Computed values

crystal; symmetry; system; theory; theoretical energy gap [eV]; observed
In5PAs2Sb2; I-4m2; -; HSE; 0.3; -
InSb2AlAs4; I-4; -; HSE; 0.0; -
Sc3NiZn2; P4/mmm; (110) facet, film 4.6 angstroms in thickness; HSE; 0.0; -
Mo2Rh2Pt5; C2/m; (100) facet, film 8.2 angstroms in thickness; HSE; 0.0; -
Ga3AlAs2Sb2; Cm; (010) surface, 10.5 Å film; r²SCAN; 0.8; -
Hf3Cu4Si2; P-62m; (10-10) facet, film 21.6 angstroms in thickness; HSE; 0.0; -
PtS2Cl2; C2/m; nanosheet, 1 ML; HSE06+D3; 1.4; -
MgRuIrGe; F-43m; (110) surface, 4.3 Å film; LDA; 0.0; -
Ga2Al3P4As; Imm2; (010) facet, film 5.8 angstroms in thickness; r²SCAN; 0.7; -
Fe6AlSi5; Immm; (001) facet, film 11.7 angstroms in thickness; r²SCAN; 0.0; -
LaPtGe3; P2/m; (110) surface, 12.0 Å film; GGA-PBEsol; 0.0; -
Mg3Sc4Rh; P4/mmm; (110) facet, film 9.2 angstroms in thickness; HSE; 0.0; -
CaNiAgGe; P4/nmm; -; HSE; 0.0; -
HfCu2In; -; (110) film, about 9 Å thick, with Co for the outermost Cu; HSE; 0.0; -
Co2TlSe2; I4/mmm; (101) facet, film 3.6 angstroms in thickness; HSE; 0.0; -
CrSb3Se6S2; C2/m; -; HSE; 0.0; -
FeRh2Ge; I4/mmm; (100) surface, 5.9 Å film; HSE; 0.0; -
Ti4Ru5Sn; P4/mmm; (101) facet, film 9.0 angstroms in thickness; HSE; 0.0; -
Ba3V2O8; R-3m; -; HSE; 5.5; band gap = 3.57 eV (powder, UV-vis diffuse reflectance)
Mg2La3Au3Sn; Amm2; (010) facet, film 13.1 angstroms in thickness; HISS; 0.0; -
Ca4ZnAl; P4/mmm; (110) facet, film 13.0 angstroms in thickness; LDA; 0.0; -
VB3; C2/m; (001) facet, film 5.5 angstroms in thickness; GGA-PBEsol; 0.0; -
MgCdHgTe3; Cm; (010) facet, film 9.2 angstroms in thickness; HSEsol; 2.1; -
Sc6As3Sb2Bi; C2/m; -; rMS-RPBEl; 0.0; -
Ga3Al2N2As3; R3m; (11-20) facet, film 7.3 angstroms in thickness; HSE03; 1.7; -
TaRh2Al; I4/mmm; -; LDA; 0.0; -
CrB4; Pnnm; (001) surface, 7.1 Å film; BEEF-vdW; 0.0; -
ZrNbGa; P4/nmm; (100) facet, film 5.7 angstroms in thickness; GGA-PBEsol; 0.0; -
SrIr2Si2; I4/mmm; -; BLYP; 0.0; -
Cs2SnPbBr6; P4/m; -; TPSS; 1.3; -
Li2Ba2ZrS5; C2/m; (010) facet, film 6.0 angstroms in thickness; HSE; 1.4; -
Ta2Mo; C2/m; (100) facet, film 16.0 angstroms in thickness; HSE; 0.0; -